First-principles data

At the DFT-r2SCAN level, a (10-11)-oriented ThAg2 surface (space group P6/mmm) (10.3 Å film) shows a work function of 3.47 eV.

According to optB86b-vdW, a (001) film of In (about 7 Å thick) has a work function of 4.27 eV.

According to DFT-r2SCAN, a (100)-oriented YRh2Si2 surface (space group I4/mmm) (4.0 Å film) has a work function of 4.31 eV.

At the DFT-PBEsol level, a nanosheet of Ti2STe3 shows a work function of 4.85 eV.

According to DFT-r2SCAN, a (111) slab of NiAg3 (about 9 Å thick) has a work function of 4.57 eV.

According to DFT-PBEsol, a (11-20)-oriented W2CO surface (space group P3m1) (4.4 Å film) has a work function of 3.62 eV.

According to DFT-PBEsol, the (11-20) surface of ZnSnCTe (space group R3m) (5.7 Å film) has a work function of 4.54 eV.

At the PBE+D3(BJ) level, a nanosheet of VSn2S6 (space group C2/m) (2 layers) shows a work function of 5.89 eV.

Measurements on TiN (Fm-3m) find a work function of 3.9 eV (device electrode). According to DFT-PBEsol, the (110) surface of rock-salt TiN (space group Fm-3m) (9.0 Å film) has a work function of 3.17 eV.

According to DFT-PBE, the (100) surface of MnP-type CrP (space group Pnma) (5.3 Å film) (remark: doubtful) has a work function of 4.96 eV.

At the DFT-PBEsol level, a substitutional Al impurity at the Sn site (Al_Sn) (next to 6 Se) in a sheet of Sn2Se3S (1 in 12) shows a work function of 6.30 eV.

According to DFT-PBE, a (11-20)-oriented Mg2Sn2As3 surface (space group R3m) (4.1 Å film) has a work function of 4.69 eV.

At the rVV10 level, the (001) surface of ε-Ti2N (space group P42/mnm) (7.5 Å film) shows a work function of 3.56 eV.

According to DFT-PBEsol, the (101) surface of InTe (space group I4/mcm) (10.7 Å film) has a work function of 4.26 eV.

According to DFT (LDA), a (110)-oriented MoGeSi surface (space group I4mm) (6.8 Å film) has a work function of 4.47 eV.

At the DFT-r2SCAN level, a (10-11)-oriented PdNi4 surface (space group R-3m) (4.5 Å film) shows a work function of 4.81 eV.

According to DFT-PBEsol, a (100)-oriented PdNiGeSi surface (space group Pmn21) (5.1 Å film) has a work function of 4.51 eV.

According to DFT-PBEsol, a (111) film of Ag (about 9 Å thick, with Cu for the outermost Ag) has a work function of 4.61 eV.

Measurements on TaAl3 (phase not stated) find a work function of 3 eV (1500 K, approximate). At the RPBE level, a (100)-oriented D022 TaAl3 surface (3.9 Å film) shows a work function of 4.19 eV.

At the PW91 level, a (010)-oriented Y3Ru surface (space group Pnma) (9.1 Å film) shows a work function of 1.88 eV.

At the DFT-PBE level, a (110)-oriented Ti2HfCN2 surface (space group I4/mmm) (4.4 Å film) shows a work function of 2.74 eV.

According to DFT-r2SCAN, a (100)-oriented ThAgPO surface (space group P4/nmm) (5.9 Å film) has a work function of 3.43 eV.

According to DFT-PBEsol, a (100)-oriented Ru2GeSi surface (space group P21) (9.5 Å film) has a work function of 4.67 eV.

At the DFT-PBE level, a (100)-oriented orthorhombic NiGe surface (space group Pnma) (10.6 Å film) shows a work function of 4.66 eV.

At the DFT-r2SCAN level, the (110) surface of Ni3In2Bi2 (space group C2/m) (11.9 Å film) shows a work function of 4.26 eV.

At the DFT-r2SCAN level, a (11-20)-oriented Pb2SSe surface (space group R-3m) (6.4 Å film) shows a work function of 4.33 eV.

According to DFT-r2SCAN, a (001)-oriented B20 PtAl surface (4.9 Å film) has a work function of 4.77 eV.

According to WC, a (11-20)-oriented BiCu surface (space group P63/mmc) (6.6 Å film) has a work function of 4.31 eV.

As measured, the (110) surface of Al (Fm-3m) has a work function of 4.3 eV (fcc, (110) face, ultraviolet photoemission). At the DFT-r2SCAN level, the (110) surface of Al (space group Fm-3m) (8.5 Å film) shows a work function of 3.89 eV.

According to DFT-PBE, a (010)-oriented WVO4 surface (space group Cmmm) (10.3 Å film) has a work function of 4.95 eV.

According to DFT-r2SCAN, the (110) surface of B2 RuAl (space group Pm-3m) (12.5 Å film) has a work function of 4.75 eV.

At the DFT-PBEsol level, the (001) surface of TaFeP (space group Pnma) (10.3 Å film) (remark: doubtful) shows a work function of 4.24 eV.